Computed values

With SCAN+rVV10, we obtain for Fe4Pt2Pd2GaSi2Ge (space group I4mm) a calculated band-gap energy of 0.0 eV.
Calculations on HfTi3MoIr3 (space group C2/c) with r2SCAN meta-GGA yield an average volume per atom of 16 Å³ per atom.
When SrIrO3 (orthorhombic perovskite, Pnma) is measured, the work function is 5.3 eV (film, XPS secondary electron cut-off). Calculations on the (100) orthorhombic SrIrO3 surface (8.4 Å thick layer) with r2SCAN+SOC (remark: doubtful: the cells may differ in a second way, such as a distortion that only some of them made, so their differences needn't come from the stated change) yield a work function of 4.6 eV.
With r2SCAN+D3(BJ), we obtain for As2PS6 (space group P-31m) an average volume per atom of 20 Å³ per atom.
With AM05, we obtain for Ru4Rh5 (space group I4/mmm) a DOS near EF (about ±0.4 eV) of 1.024 states/eV per atom.
With r2SCAN meta-GGA, we obtain for the (001) surface of IrPt (space group I41/amd) (7.8 Å film) a mean nearest-neighbour distance of 2.672 Å, a film thickness measured between the outermost atomic centers of 5.837 Å and a smallest interatomic separation of 2.644 Å.
With MACE-MPA-0 (machine-learned potential), we obtain for RbKNaSb (space group P-3m1) (remark: without LO-TO splitting) a highest optical phonon frequency at Γ of 144 cm^-1.
With HSE06 hybrid DFT, we obtain for the (100) TlHBr2 surface (space group I4/mcm) (11.0 Å thick layer) a film thickness measured between the outermost atomic centers of 10.10 Å and a smallest interatomic separation of 1.499 Å.
With HSE06 hybrid DFT, we obtain for the neutral point defect V_K in K2Te5 (space group C2/m) (28-atom host supercell, K-rich regime) (remark: doubtful: it includes the strain energy of another functional's geometry) an energy of formation of 2.8 eV.
With r2SCAN+rVV10, we obtain for the neutral point defect Zn_Rh in TaRhCoZn (space group I-4m2) (32-atom supercell, referenced to the pure elements) an energy of formation of 1.9 eV.
With r2SCAN+SOC, we obtain for the (010) Ru3Ga2Al surface (space group Cmmm) (12.7 Å thick layer) a DOS near EF (about ±0.2 eV) of 0.941 states/eV per atom.
Calculations on the (001) LiBeN surface (space group P2_1/c) (9.4 Å thick layer) with DFT (PBEsol) yield an electron affinity (EA) of 3.6 eV.
With r2SCAN meta-GGA, we obtain for V2Co2Zn (space group P4/mbm) (remark: without LO-TO splitting) a highest optical phonon frequency at Γ of 331 cm^-1.
With PET-OMat-S (machine-learned potential), we obtain for the (10-10) TiZn2 Laves phase surface (4.3 Å thick layer) a surface energy per unit area of 1.4 J/m^2.
With DFT (PBEsol), we obtain for ordered Cd0.8Zn0.2S (space group Imm2) (remark: without LO-TO splitting) a highest optical phonon frequency at Γ of 310 cm^-1.
With r2SCAN meta-GGA, we obtain for the neutral point defect V_Ni in LuNi4Cd (space group F-43m) (24-atom supercell, referenced to the pure elements) an energy of formation of 1.7 eV.
With DFT (PBEsol), we obtain for ordered Ga0.4Al0.6As0.6Sb0.4 (space group Imm2) (remark: without LO-TO splitting) a highest optical phonon frequency at Γ of 361 cm^-1.
Calculations on ordered LaAl0.5Ga0.5O3 (space group P2_1/c) with mBEEF (remark: doubtful) yield a direction-averaged hole mass mh (harmonic mean) of 1.565 m_0.
With DFT-LDA, we obtain for a neutral Mn interstitial in TlMnAsI6 (space group P312) (27-atom cell) a net spin magnetization integrated over the cell of 20 μB and a maximum local spin moment of 4.527 μB.
Calculations on the point defect As_Ta in ditantalum pentoxide (space group Cmmm) (1 out of 12) with PET-OMat-S (machine-learned potential) yield a substitution energy E_sub of 7.1 eV.
Calculations on the (110) dizinc stannate surface (space group Cmmm) (9.6 Å thick layer) with HSE06 hybrid DFT yield a surface energy per unit area of 0.4 J/m^2.
With DFT (PBEsol), we obtain for the (100) surface of MgGa2Al2 (space group I4/mmm) (8.2 Å film) (remark: doubtful) a DOS near EF (about ±0.2 eV) of 0.373 states/eV per atom.
With r2SCAN meta-GGA, we obtain for NbCrB2 (space group Pm) a DOS near EF (about ±0.4 eV) of 0.481 states/eV per atom.
Calculations on CePdP (space group P6_3/mmc) with DFT (PBEsol) (remark: doubtful: the average over energy may be far from the value at the Fermi level itself, and can even change the other way) yield a spin polarization P close to the Fermi level of 59.88 %.